First-principles data

We ran GFN1-xTB (tight binding) on SnGeSi10 in Pm and found that its volume per atom is 22.8 Å³ per atom.
When nickeline (nickel arsenide) is calculated with PET-OMAD-S (machine-learned potential), the volume per atom is 14.0 Å³ per atom. In the lab, it shows a volume of 14.07 Å³/atom (diffraction).
When PbSnTeSe in P4/mmm is calculated with DFT (PBEsol), the volume per atom is 30.1 Å³ per atom.
When Li₂ClBr in P4/mmm is calculated with DFT (PBE), the volume per atom is 19.0 Å³ per atom.
We ran PET-OMat-S (machine-learned potential) on Ti₄CN₃ in C2/m and found that its volume per atom is 9.8 Å³ per atom.
We ran DFT (PBE) on face-centered cubic metallic lead and found that its volume per atom is 31.9 Å³ per atom. In the lab, Pb (Fm-3m) shows a volume of 30.33 Å³/atom (diffraction).
When Mg2AsI in R3m is calculated with PET-MAD-S 1.6+D3(BJ) (machine-learned potential), the volume per atom is 30.9 Å³ per atom.
We ran PET-OMAD-S (machine-learned potential) on Tl2InGaSe4 in I-42m and found that its volume per atom is 26.3 Å³ per atom.